With MS1, we obtain for TiRuRhTl [F-43m] a volume of 15.7 Å³/atom.
Calculations on SbIr<sub>7</sub> [Fm-3m] with r²SCAN yield an elastic Debye temperature of 396.2 K.
Calculations on carbon dioxide-III ((010) plane strained biaxially by +0.75%) with HSE06+D3 yield a computed band gap of 8.33 eV.
Calculations on simple cubic silicon ((001) plane strained biaxially by +2.25%) with r²SCAN (remark: doubtful: the k-mesh, or the interpolation on it, may be too coarse) yield a volume of 16.7 Å³/atom. As measured, unstrained Si (Fd-3m) has a volume of 20.02 Å³/atom (diffraction).
With GGA-PBEsol, we obtain for TaRuP [Pnma] a formation energy of -0.85 eV/atom.
Calculations on a sheet of PbI2 with GGA-PBEsol yield an electron effective mass of 0.25 m_e.
Calculations on Ag<sub>4</sub>TeS<sub>5</sub> [I4/m] with HSE yield a computed band gap of 0.00 eV.
Calculations on Ag<sub>5</sub>Ni<sub>3</sub> [P2/m] with HSE03 yield a density of states within about 0.2 eV of the Fermi level of 0.410 states/eV per atom.
With GGA-PBEsol, we obtain for CsEuTe<sub>2</sub> [P6<sub>3</sub>/mmc] (-1.2% [0001] uniaxial strain) a density of states within about 0.2 eV of the Fermi level of 1.332 states/eV per atom, a spin polarisation near the Fermi level of 82.21 %, a largest spin moment on one atom of 6.351 μB, an energy relative to the unstrained cell of 0.421 meV/atom and a uniaxial stress, positive in tension of -0.294 GPa.
With r²SCAN, we obtain for ZrTaMo6 [Amm2] a density of 10.69 g/cm³, a mean distance to the nearest neighbour of 2.753 Å, a lattice constant a of 4.523 Å, a lattice constant b of 6.417 Å, a lattice constant c of 9.080 Å and a mean distance from the Mo site to its first shell of neighbours of 2.917 Å.
Calculations on GeBrF<sub>3</sub> [Cmc2<sub>1</sub>] (at p = 3 GPa) with rVV10 yield a computed smallest direct gap of 2.714 eV.
With HSE06+D3, we obtain for Al2SeSCl2 [Pm] (+1.2% uniaxial strain along [010]) a lattice constant a of 6.398 Å, a lattice constant b of 3.748 Å, a lattice constant c of 6.384 Å, a density of 2.559 g/cm³, a mean distance to the nearest neighbour of 2.173 Å and a shortest distance from S to its first shell of neighbours of 2.296 Å.
Calculations on CaZn<sub>2</sub>O<sub>3</sub> [P3m1] with GGA-PBEsol (remark: doubtful) yield a static dielectric constant of 9.8.
With DFT-LDA, we obtain for Ru<sub>2</sub>CoPt<sub>4</sub>Cu [P4/mmm] ((001) plane strained biaxially by -1.5%) a density of states within about 0.2 eV of the Fermi level of 1.308 states/eV per atom, a spin polarisation near the Fermi level of -8.28 % and a largest spin moment on one atom of 1.615 μB.
With r²SCAN, we obtain for Cd2AuZn3 [R-3m] (+2% biaxial strain in the (0001) plane) a computed band gap of 0.00 eV.
Calculations on GeSnPAs [I2<sub>1</sub>2<sub>1</sub>2<sub>1</sub>] with DFT-LDA yield a density of states within about 0.2 eV of the Fermi level of 0.310 states/eV per atom.